Simulation summary

According to r2SCAN+D3(BJ), ThSe<sub>2</sub>Cl<sub>2</sub> in C2/m (+3% biaxial strain in the (001) plane, other dimensions held) has a calculated E<sub>g</sub> (direct) of 1.444 eV.
At the PET-OMAD-S (machine-learned potential) level, D022 NbAl<sub>3</sub> shows a ΔE<sub>f</sub> of -0.42 eV atom⁻¹.
At the r2SCAN meta-GGA level, HfWAu8 in Cmmm shows a frequency of the lowest Γ-point optical mode (negative values denote imaginary frequencies) of 46.83 cm-1.
According to PET-OMAD-S (machine-learned potential), MgBeGe<sub>2</sub>As<sub>4</sub> in I-4 has a ΔE<sub>f</sub> of -0.16 eV atom⁻¹.
At the SevenNet-l3i5+D3(BJ) (machine-learned potential) level, Zn2ZrTiO6 in R3 shows an atomic volume of 11.1 Å^3/atom.
At the HSE06+D3(BJ) level, Sc<sub>3</sub>InO<sub>4</sub>Cl<sub>2</sub>Br<sub>2</sub> in Fmm2 shows a modulus of rigidity (Hill average) of 26.69 GPa, an isotropic Young's modulus in the Voigt–Reuss–Hill (VRH) scheme of 66.02 GPa, a Γ-point frequency of the computational cell's topmost phonon branch of 655.8 cm-1, a mixing energy relative to Sc<sub>2</sub>O<sub>2</sub>ClBr and In<sub>2</sub>O<sub>2</sub>ClBr in the Pmm2 structure of 18.48 meV per atom and a Poisson's ratio ν<sub>H</sub> in the Hill approximation of 0.237.
At the rVV10 level, GaAl<sub>3</sub>N<sub>3</sub>Sb in P3m1 shows a frequency of the lowest Γ-point optical mode (negative values denote imaginary frequencies) of 38.48 cm-1.
According to SevenNet-0 (machine-learned potential), Rb<sub>2</sub>KIrO<sub>6</sub> in Fm-3m has a ΔE<sub>f</sub> of -0.97 eV atom⁻¹.
According to HSE06 hybrid DFT, LaRuSi3 in I4mm has a frequency of the lowest Γ-point optical mode (negative values denote imaginary frequencies) of 141.8 cm-1.
At the HSE06 hybrid DFT level, BaSrCu<sub>2</sub>Cr<sub>2</sub>As<sub>4</sub> in C222 shows an atomic volume of 21.6 Å^3/atom.
At the r2SCAN meta-GGA level, Rb<sub>3</sub>NaAuICl<sub>2</sub> in Pm (remark: without LO-TO splitting) shows a top zone-centre optical mode of 151 cm-1.
At the LAK level, Ir<sub>3</sub>Pd<sub>3</sub>Ge<sub>2</sub>Si in Amm2 shows a calculated band-gap energy of 0.00 eV.
According to PET-OMat-S (machine-learned potential), K<sub>2</sub>CoO<sub>2</sub>F in P-3m1 has an atomic volume of 13.4 Å^3/atom.
According to MACE-MPA-0 (machine-learned potential), La<sub>2</sub>PdZnAs<sub>2</sub>O<sub>2</sub> in P-4m2 (+2.4% biaxial strain in the (110) plane) (remark: without LO-TO splitting) has a top zone-centre optical mode of 414 cm-1.
Experiment gives InP (F-43m) a volume of 25.03 Å³/atom (diffraction). At the r2SCANh level, InP in P42/mnm shows an atomic volume of 26.9 Å^3/atom.
At the PET-OMAD-S (machine-learned potential) level, In<sub>2</sub>AlP<sub>3</sub> in P3m1 shows an atomic volume of 23.7 Å^3/atom.